Within PET-OMat-S (machine-learned potential), Ba2MnHgS4 in P4/mmm (remark: without LO-TO splitting) is found to have a highest zone-center phonon frequency of 331 cm⁻¹.
Sc2InGaO6 in P-3m1 was studied in DFT (PBE) (remark: without LO-TO splitting), where its highest zone-center phonon frequency equals 626 cm⁻¹.
La2RhCuSb4 in P-4m2 was studied in PET-OMat-S (machine-learned potential) (remark: without LO-TO splitting), where its highest zone-center phonon frequency equals 183 cm⁻¹.
Within DFT (PBEsol), KLiTe2 in P63/mmc (remark: without LO-TO splitting) is found to have a highest zone-center phonon frequency of 195 cm⁻¹.
Within CHGNet 0.3.0+D3(BJ) (machine-learned potential), cubic perovskite KNiF3 (remark: without LO-TO splitting) is found to have a highest zone-center phonon frequency of 299 cm⁻¹. As measured, KNiF3 (Pm-3m) has a highest zone-centre phonon of 447.5 cm⁻¹ (infrared reflectivity fit).
Sc2O3 in Ia-3 (cell parameters taken from Lu2O3) was studied in DFT (PBEsol) (remark: without LO-TO splitting), where its highest zone-center phonon frequency equals 530 cm⁻¹. In experiments on unstrained Sc2O3 (Ia-3), the highest zone-centre phonon is 669 cm⁻¹ (powder, Raman).
Within DFT (PBEsol), HfNiGe in F-43m (+2% equibiaxial strain in (001), other strain components zero) (remark: without LO-TO splitting) is found to have a highest zone-center phonon frequency of 232 cm⁻¹.
Within DFT (PBE), β-Sn3N4 (remark: without LO-TO splitting) is found to have a highest zone-center phonon frequency of 729 cm⁻¹.
Within DFT (PBEsol), L21 TiFe2Sn (remark: without LO-TO splitting) is found to have a highest zone-center phonon frequency of 273 cm⁻¹.
Cd2SSe in R3m (under biaxial strain of -1% in the (0001) plane) was studied in DFT (PBEsol) (remark: without LO-TO splitting), where its highest zone-center phonon frequency equals 267 cm⁻¹.
Ti3Ta2Pt4Cu in P4mm was studied in MACE-MPA-0 (machine-learned potential) (remark: without LO-TO splitting), where its highest zone-center phonon frequency equals 267 cm⁻¹.
hcp Os (+2% [11-20] uniaxial strain) was studied in PET-OMat-S (machine-learned potential) (remark: without LO-TO splitting), where its highest zone-center phonon frequency equals 205 cm⁻¹.
B4As3Sb in Cm (under biaxial strain of -2% in the (001) plane) was studied in DFT (PBEsol) (remark: without LO-TO splitting), where its highest zone-center phonon frequency equals 730 cm⁻¹.
YHg in Pm-3m (under biaxial strain of +1% in the (001) plane) was studied in DFT (PBEsol) (remark: without LO-TO splitting), where its highest zone-center phonon frequency equals 99 cm⁻¹.
Within CHGNet 0.3.0 (machine-learned potential), Ge2STe in Pm (applied [001]–[010] shear of +4.5%) (remark: without LO-TO splitting) is found to have a highest zone-center phonon frequency of 200 cm⁻¹.
Zr4PtSi3 in Pm was studied in MACE-MPA-0 (machine-learned potential) (remark: without LO-TO splitting), where its highest zone-center phonon frequency equals 355 cm⁻¹.